Within HSE06+D3, CrP2N5 in P-1, #2 is found to have a magnetic moment of 0.00 μB per atom.

YMnNi4 in F-43m, #216 was studied in r2SCAN, where its formation energy equals -0.32 eV per atom.

Within r2SCAN, CoPt3 in P63/mmc, #194 is found to have a formation energy of -0.05 eV per atom.

MgTi4V7O16 in R-3m, #166 was studied in r2SCAN+U (remark: the magnetic order is undecided), where its largest atomic moment equals 2.14 μB, its magnetisation equals 0.00 T and its lead of parallel spins over the best other order equals -187 meV per magnetic atom.

Within r2SCAN, LiYFe2Te4 in P2/m is found to have a volume of 25.5 Å³ per atom.

MnFeSc2O6 in P21/m, #11 was studied in r2SCAN+U, where its bulk modulus equals 186 GPa.

Within HSE06, Li2CaPaF8 in I-4, #82 is found to have a theoretical band gap of 3.36 eV.

Within r2SCAN+rVV10, Hg2Ru2O7 in Fd-3m, #227 is found to have an energy above competing phases of -65 meV/atom.

NbFeSi in Pnma, #62 (double counting: fixed, kelvin: 600) was studied in r2SCAN+DMFT at 600 K with a fixed double counting, where its magnetic ions' share of the states at the poorer edge of the gap by DMFT, taken as 0 if there is no gap or a wide band sets it equals 0.00 %.

SnReCl6 in P-3, #147 was studied in r2SCAN+rVV10, where its formation energy equals -1.03 eV per atom.

Al4TaNb3O16 in P2, #3 was studied in r2SCAN, quasi-harmonic to first order, where its mean linear thermal expansion at 300 K by r2SCAN equals 5.7 10⁻⁶/K, its mean linear thermal expansion from 300 to 1000 K by r2SCAN equals 7.2 10⁻⁶/K, its mean Grüneisen parameter at 300 K by r2SCAN equals 1.46 and its thermal pressure coefficient at 300 K by r2SCAN equals 4.23 MPa/K.

Within r2SCAN, Mn2C in Pbcn, #60 is found to have a bulk modulus of 157 GPa.

MnAl5 in P-62m, #189 was studied in r2SCAN, where its magnetic moment equals 0.00 μB per atom.

Cu2HfO5 in P21 was studied in r2SCAN, where its formation energy equals -1.72 eV per atom.

Within derived from DFT (r2SCAN), CsBaSi2NH6F22 in P1, #1 is found to have a band gap of the r2SCAN run from which G0W0 starts of 4.72 eV.

Ta2Os3IrAl2 in Pn-3m, #224 was studied in r2SCAN, where its shear modulus equals 103 GPa and its Young's modulus equals 275 GPa.

MoCo3Ni3 in P63/m was studied in r2SCAN, where its density equals 9.45 g/cm³, its energy above competing phases equals 51 meV/atom, its cohesive energy equals 4.81 eV/atom and its states at Fermi level equals 0.62 per eV per atom.

SrTiNb2N5 in Cmcm, #63 was studied in r2SCAN, where its magnetic moment equals 0.00 μB per atom.

TiFe2GaC2 in P63/mmc, #194 was studied in r2SCAN, where its magnetic moment equals 0.00 μB per atom.

Within r2SCAN, Mn4AlSnGe in P4/nmm, #129 is found to have a formation energy of -0.11 eV per atom.

SrFeAsO in P21/m, #11 was studied in r2SCAN, where its formation energy equals -1.56 eV per atom.

Be3As2 in I-42d, #122 was studied in r2SCAN+rVV10, where its shear modulus equals 65 GPa and its Young's modulus equals 155 GPa.

Within r2SCAN, Mg2SiO4 in P1 is found to have a magnetic moment of 0.00 μB per atom.

The (110) face of half-Heusler LiMgBi was studied in r2SCAN+rVV10, where its surface energy equals 0.22 J/m².

CdAlSbSe in Pmn21, #31 was studied in r2SCAN+rVV10, where its volume equals 28.5 Å³ per atom.

SnSb2O7 in Pnma, #62 was studied in r2SCAN+rVV10, where its density equals 6.76 g/cm³, its energy above competing phases equals 8 meV/atom and its cohesive energy equals 4.52 eV/atom.

Ti2GeSi3 in Pmmn, #59 was studied in r2SCAN, where its volume equals 14.7 Å³ per atom.

Co2B in Cmcm, #63 was studied in r2SCAN, where its formation energy equals -0.08 eV per atom.

CoIn2 in P4/mmm, #123 (no spin) was studied in r2SCAN, where its formation energy equals 0.05 eV per atom.

NaSb in P21/c, #14 was studied in r2SCAN+rVV10, where its volume equals 29.2 Å³ per atom. Experimentally, it has a volume of 29.80 Å³/atom (diffraction).

Pd10In7 in P-31m, #162 was studied in r2SCAN, where its volume equals 17.6 Å³ per atom.

Within r2SCAN, ZnScO2 in P-6m2, #187 is found to have a volume of 13.9 Å³ per atom.